DFT results

Q: What does DFT-HSE06 give for Ba3UO6 (R-3)?
A: The theoretical direct band gap is 4.24 eV.

Task: estimate the DFT-r2SCAN result for a (01-12)-oriented surface of Sr8O7(O2) (No. 166).
Answer: surface energy σ 0.48 J/m²

Task: estimate the DFT-r2SCAN result for HfN (No. 194) (spin polarisation off).
Answer: mean atomic volume 11.6 A^3/atom
Measurements on HfN (Fm-3m) find a volume of 11.53 Å³/atom (diffraction).

Task: estimate the DFT-r2SCAN result for Rh7PdZn6Te (No. 99).
Answer: mean atomic volume 14.4 A^3/atom

Q: What does PBEsol ΔSCF, scaled to measurement give for La3Sb5O12 (No. 217)?
A: The estimated lowest 4f→5d absorption energy of Ce³⁺ is 2.99 eV.

Task: estimate the r²SCAN+U+rVV10 result for NiTcSbO7 (P-3).
Answer: modulus of rigidity 36 GPa and Young's modulus (Y) 90 GPa

Task: estimate the DFT-r2SCAN result for Sn2Nb2O7 (No. 122).
Answer: formation energy -2.23 eV/atom

Task: estimate the DFT-r2SCAN result for a (001)-oriented HfPt5Al2 surface (No. 139).
Answer: surface energy σ 1.79 J/m²

Task: estimate the DFT-r2SCAN result for CoNiSi4 (No. 123).
Answer: crystal density 5.03 g/cm3, energy relative to competing phases -27 meV per atom, E_coh per atom 5.10 eV/atom and density of states at the Fermi level 0.17 per eV per atom

Q: What does DFT-r2SCAN give for a (001)-oriented Cs2Pt(CN)4 surface (No. 140)?
A: The ionization potential is 5.08 eV.

Task: estimate the DFT-HSE06 result for ZnHfO3 (No. 161).
Answer: formation energy -2.73 eV/atom

Q: What does DFT-r2SCAN give for a (110)-oriented Co2HfGa surface (No. 225)?
A: The r²SCAN adsorption energy E_ads of molecularly adsorbed NH3 is -1.25 eV.

Q: What does DFT-r2SCAN give for Ga5O7(OH) (No. 186)?
A: The crystal density is 5.96 g/cm3, the energy relative to competing phases is 10 meV per atom and the E_coh per atom is 4.78 eV/atom.

Q: What does r²SCAN+rVV10 give for Ba5Bi3O (I4/mcm)?
A: The modulus of rigidity is 20 GPa and the Young's modulus (Y) is 49 GPa.

Q: What does DFT-r2SCAN give for BaPbGaTaO6 (No. 216)?
A: The theoretical band gap Eg is 3.96 eV.

Task: estimate the DFT-r2SCAN result for TiTaC (No. 166).
Answer: bulk elastic modulus 196 GPa